Computed values

compound, space group, theory, result, observed
LiInSnSe4, I-4, r2SCAN+rVV10 shifted to the HSE06 gap, ordinary refractive index at 589 nm 2.75; c-axis refractive index at 589 nm 2.74, -
SiO2, Pna2_1, r2SCAN shifted to the HSE06 gap, refractive index along the a axis at 589 nm 1.46; refractive index along the b axis at 589 nm 1.47; c-axis refractive index at 589 nm 1.47, "SiO2 (P3121): refractive index 1.553 (powder, at 589 nm, along c, grain immersion in white light); SiO2 (quartz, P3121): refractive index 1.553 (single crystal, at 450 nm, in the basal plane)"
Ba3V2O8, R-3m, r2SCAN shifted to the HSE06 gap, ordinary refractive index at 589 nm 1.99; c-axis refractive index at 589 nm 2.01, -
Bi2AlTe2BrCl4, C2/c, r2SCAN+rVV10 shifted to the HSE06 gap, n(589 nm) nearly ⊥ bc 2.69; index of refraction at 589 nm for light polarized 5° from the c-axis 3.11; refractive index along the b axis at 589 nm 3.41, -